DFT results

DFT (PBEsol) gives γ-TiCu [P4/nmm] (remark: without LO-TO splitting) a highest zone-center phonon frequency of 311 cm-1.
GAM gives cesium sodium gallium fluoride (Cs<sub>2</sub>NaGaF<sub>6</sub>) [Fm-3m] (remark: without LO-TO splitting) a highest zone-center phonon frequency of 453 cm-1.
r2SCAN meta-GGA gives MgS [P63mc] (started as P63mc) (remark: without LO-TO splitting) a highest zone-center phonon frequency of 422 cm-1. In the lab, MgS (Fm-3m) shows a highest zone-centre phonon of 240 cm⁻¹ (infrared spectroscopy).
DFT (PBEsol) predicts that MnPtCoNi<sub>5</sub> intermetallic [P4/mmm] (remark: without LO-TO splitting) has a highest zone-center phonon frequency of 276 cm-1.
LC-ωPBE predicts that GeSi7 [Cm] (-2.4% biaxial strain in the (001) plane) (remark: without LO-TO splitting) has a highest zone-center phonon frequency of 583 cm-1.
HSE06 hybrid DFT predicts that Mg2CdHgZn2Te6 [P2] (+2.4% biaxial strain in the (001) plane) (remark: without LO-TO splitting) has a highest zone-center phonon frequency of 255 cm-1.
PET-MAD-S 1.6 (machine-learned potential) gives NbRuBi intermetallic [F-43m] (remark: without LO-TO splitting) a highest zone-center phonon frequency of 214 cm-1.
r2SCAN meta-GGA predicts that LaPt<sub>2</sub>Cu<sub>2</sub> intermetallic [P4/mmm] (remark: without LO-TO splitting) has a highest zone-center phonon frequency of 240 cm-1.
HSE06+D3(BJ) predicts that W<sub>3</sub>MoS<sub>3</sub>Se<sub>5</sub> [P3m1] (at 4.5 GPa) (remark: without LO-TO splitting) has a highest zone-center phonon frequency of 457 cm-1.
PET-OMAD-S (machine-learned potential) predicts that tantalum gallium boride (Ta<sub>2</sub>GaB) [R3m] (remark: without LO-TO splitting) has a highest zone-center phonon frequency of 708 cm-1.
r2SCAN meta-GGA predicts that sodium silver antimonide (Na<sub>3</sub>Ag<sub>3</sub>Sb<sub>2</sub>) [R-3m] (+2% uniaxial strain along [0001]) (remark: without LO-TO splitting) has a highest zone-center phonon frequency of 218 cm-1.
SevenNet-l3i5 (machine-learned potential) gives Mg<sub>8</sub>Cu<sub>2</sub>AlZn intermetallic [P422] (+1% uniaxial strain along [001]) (remark: without LO-TO splitting) a highest zone-center phonon frequency of 276 cm-1.
DFT-LDA gives Ti<sub>2</sub>Sn intermetallic [P6<sub>3</sub>/mmc] (remark: without LO-TO splitting) a highest zone-center phonon frequency of 294 cm-1.
PET-OMat-S (machine-learned potential) predicts that yttrium indium gallium selenide (Y<sub>4</sub>In<sub>3</sub>GaSe<sub>2</sub>) [Pm] (+1.6% uniaxial strain along [010]) (remark: without LO-TO splitting) has a highest zone-center phonon frequency of 215 cm-1.
PET-OMAD-S (machine-learned potential) predicts that Ba<sub>2</sub>Sr<sub>2</sub>Ca<sub>4</sub>Si<sub>3</sub>Ge [I4mm] (remark: without LO-TO splitting) has a highest zone-center phonon frequency of 244 cm-1.
PET-MAD-S 1.6 (machine-learned potential) gives cesium rubidium vanadium nitride (CsRbV<sub>2</sub>N<sub>4</sub>) [F-43m] (remark: without LO-TO splitting) a highest zone-center phonon frequency of 1007 cm-1.
MACE-MPA-0 (machine-learned potential) predicts that Ag2HgGeSe4 [I-4] (remark: without LO-TO splitting) has a highest zone-center phonon frequency of 221 cm-1.
vdW-DF2 gives Mg2Al2Te4Se [P-3m1] (-0.5% uniaxial strain along [1-100]) (remark: without LO-TO splitting) a highest zone-center phonon frequency of 369 cm-1.
PET-OMat-S (machine-learned potential) gives indium aluminum selenide (InAlSe<sub>2</sub>) [Pnma] (remark: without LO-TO splitting) a highest zone-center phonon frequency of 445 cm-1.
r2SCAN+rVV10 gives GeSSe [P-3m1] (on the lattice of HfSSe) (remark: without LO-TO splitting) a highest zone-center phonon frequency of 337 cm-1.
r2SCAN meta-GGA predicts that yttrium gallium oxide (Y<sub>3</sub>Ga<sub>5</sub>O<sub>4</sub>) [C2] (remark: without LO-TO splitting) has a highest zone-center phonon frequency of 640 cm-1.
r2SCAN meta-GGA gives AlBN2 [P-4m2] (at 10 GPa) (remark: without LO-TO splitting) a highest zone-center phonon frequency of 983 cm-1.
DFT (PBEsol) gives Ti6TaMoGe4 [C2/m] (remark: without LO-TO splitting) a highest zone-center phonon frequency of 321 cm-1.
r2SCAN meta-GGA predicts that In<sub>2</sub>Al<sub>2</sub>N<sub>3</sub>Sb [Pm] (remark: without LO-TO splitting) has a highest zone-center phonon frequency of 710 cm-1.